Calculated properties

## monoclinic AlGa2B2P5 [Cm]
HISS results
theoretical minimum direct energy gap: 2.059 eV

## CsBr, slab cut parallel to the (10-10) plane, about 13 Å thick
hybrid DFT (HSE06) results
theoretical minimum direct energy gap: 4.778 eV

## Cd2HgZn2S5 [Cm], (010) surface, 7.9 Å film
hybrid DFT (HSE06) results
theoretical minimum direct energy gap: 2.597 eV

## tetragonal SnPb4Te5 [I4/mmm], (100) surface plane, 9.1 Å film
hybrid DFT (HSE06) results
theoretical minimum direct energy gap: 1.118 eV
experiment: Pb0.8Sn0.2Te (alloy, Fm-3m): band gap = 0.21 eV (300 K, p-type, electrolyte contact, near-surface region, capacitance-voltage extrapolation)

## tetragonal Al3Ga2Sb5 [I-4m2], (100) surface plane, 8.7 Å film
DFT (LDA) results
theoretical minimum direct energy gap: 0.775 eV

## tetragonal CuYOSe [P4/nmm], (100) surface plane, 3.8 Å film
WC results
theoretical minimum direct energy gap: 1.156 eV
experiment: bulk CuYOSe (tetragonal layered LaCuOS-type, P4/nmm): band gap = 2.58 eV (powder, diffuse reflectance)

## Bi2O2S [Pnnm], (001) surface, 7.6 Å film
HISS results
theoretical minimum direct energy gap: 2.832 eV

## orthorhombic Mg3S2Se [Immm], (100) surface plane, 3.7 Å film
hybrid DFT (HSE06) results
theoretical minimum direct energy gap: 3.021 eV